Crystal, Space group, Theory, ε_∞ (isotropic average), Directionally averaged long-wavelength refractive index, Optical birefringence (extraordinary minus ordinary), experiment
rock-salt NaF, Fm-3m, PBEsol, 1.895, 1.377, 0.000, "electronic permittivity = 1.74, refractive index = 1.33 (visible light)"